Simulation summary

TiSn3SSe7 (P3m1); vdW-DF-cx (remark: doubtful: the gap is so narrow that the bands may be crossed or inverted); computed direct gap E<sub>g</sub>,dir 0.197 eV
MgCu2SiS4 (Pmn21), +1.5% biaxial strain in the (100) plane, other dimensions held; CAM-B3LYP; computed direct gap E<sub>g</sub>,dir 5.931 eV [measured: unstrained MgCu2SiS4 (orthorhombic, Pmn21): band gap 3.2 eV]
K2Cu2STe (Amm2); SCAN; computed direct gap E<sub>g</sub>,dir 1.623 eV
Sb2S3 (R-3c); hybrid DFT (HSE06); computed direct gap E<sub>g</sub>,dir 1.921 eV; median energy of optical excitations 4.805 eV [measured: Sb2S3 (Pnma): smallest direct gap 1.72 eV (single crystal, optical absorption)]
SrB<sub>2</sub>S<sub>4</sub> (R-3); hybrid DFT (HSE06); computed direct gap E<sub>g</sub>,dir 4.028 eV
CCl<sub>3</sub>F<sub>3</sub>Si (C2/m); DSH; computed direct gap E<sub>g</sub>,dir 10.94 eV
GeBi<sub>2</sub>Te<sub>4</sub> (R-3m), under biaxial strain of +2% in the (10-10) plane; hybrid DFT (HSE06); computed direct gap E<sub>g</sub>,dir 1.156 eV; hole effective mass (harmonic mean over directions) 0.305 m_e [measured: unstrained GeBi2Te4 (R-3m): band gap 0.2 eV]
K<sub>2</sub>NaTa<sub>3</sub>O<sub>9</sub> (P-3m1); DD-RSH-CAM; computed direct gap E<sub>g</sub>,dir 4.572 eV